DFT results

- Br1 F2 Rb3 (Immm): DFT-HSE06 calculated VBM–CBM gap 5.71 eV
- TeO2 (P-421m): DFT-HSE06 calculated VBM–CBM gap 3.95 eV [measured: TeO2 (amorphous): optical gap = 3.79 eV (UV optical absorption)]
- Cu1 Nb1 S2 (Pnma): DFT-HSE06 calculated VBM–CBM gap 0.26 eV
- AgCrSe2 (R3m): DFT-HSE06 calculated VBM–CBM gap 1.25 eV [measured: band gap = 0.5 eV (ordered layered phase, single crystal, optical conductivity from reflectivity)]
- C2 O9 Pb5 (P2$_{1}$/c): DFT-HSE06 calculated VBM–CBM gap 4.05 eV
- As1 Te1 Th1 (P4/nmm): r2SCAN+rVV10 calculated VBM–CBM gap 0.00 eV
- B1 Dy1 O3 (P2$_{1}$2$_{1}$2$_{1}$): DFT-HSE06 (remark: 4f levels left out) calculated VBM–CBM gap 6.97 eV
- Cu1 I1 (Cmcm): DFT-HSE06 calculated VBM–CBM gap 2.99 eV [measured: Cu1 I1 (sphalerite, F-43m): band gap = 2.95 eV (298 K, direct)]
- Cd3 O5 Si1 (P$\bar{4}$3m): DFT-HSE06 calculated VBM–CBM gap 1.66 eV
- Ag4TeS7 (Pm): DFT-r2SCAN calculated VBM–CBM gap 0.00 eV
- Tl2ZrTeO6 (Fm-3m): DFT-r2SCAN calculated VBM–CBM gap 1.13 eV
- Li1 Rh1 S1 Se1 (P3m1): DFT-HSE06 calculated VBM–CBM gap 1.68 eV
- Tl5BiGe2I12 (R3): DFT-HSE06 calculated VBM–CBM gap 2.39 eV
- I6 Pb1 Pt1 (R$\bar{3}$): DFT-HSE06 calculated VBM–CBM gap 1.04 eV
- HfSe2 (R-3m): DFT-HSE06 calculated VBM–CBM gap 1.20 eV [measured: HfSe2 (1T): band gap = 1.1 eV (indirect)]
- Cl4 F1 In1 Zr1 (C2/m): r2SCAN+rVV10 calculated VBM–CBM gap 3.06 eV
- C3 N6 Sc2 (P6/mmm): DFT-r2SCAN calculated VBM–CBM gap 2.39 eV
- Br5 In1 K4 (I4/m): vdW-DF-cx calculated VBM–CBM gap 2.95 eV
- As1 Ba1 Na1 (F$\bar{4}$3m): DFT-HSE06 calculated VBM–CBM gap 1.59 eV
- Cu1 Li2 O4 Ta1 (C2/m): DFT-HSE06 calculated VBM–CBM gap 2.96 eV
- Th2N2Te (I4/mmm): DFT-HSE06 calculated VBM–CBM gap 2.34 eV
- M'-fergusonite HoTaO$_{4}$: GW (G0W0 from r2SCAN) (remark: 4f levels left out) calculated VBM–CBM gap 6.30 eV
- Na3TaTe4 (I-43m): DFT-HSE06 calculated VBM–CBM gap 1.41 eV
- P3 Y1 Zn3 (R3m): DFT-r2SCAN calculated VBM–CBM gap 0.42 eV
- PdTeSe (P3m1): DFT-r2SCAN calculated VBM–CBM gap 0.00 eV
- Ce1 K1 Nb1 O6 Sr1 (F$\bar{4}$3m): r2SCAN+rVV10 calculated VBM–CBM gap 2.54 eV
- I2 S2 (Aea2): DFT-HSE06 calculated VBM–CBM gap 2.15 eV
- Pt2 S3 Tl1 (P$\bar{3}$m1): DFT-HSE06 calculated VBM–CBM gap 1.58 eV
- Y(CO$_{3}$)(OH) (Fdd2): G0W0 with spin-orbit coupling calculated VBM–CBM gap 8.48 eV
- SrAl2As2 (R-3m): DFT-HSE06 calculated VBM–CBM gap 0.59 eV
- Hg1 S2 Ta1 (P$\bar{6}$m2): DFT-HSE06 calculated VBM–CBM gap 0.00 eV
- GeHPO$_{3}$·H$_{2}$O (P1): DD-r2SCANH with spin-orbit coupling calculated VBM–CBM gap 7.23 eV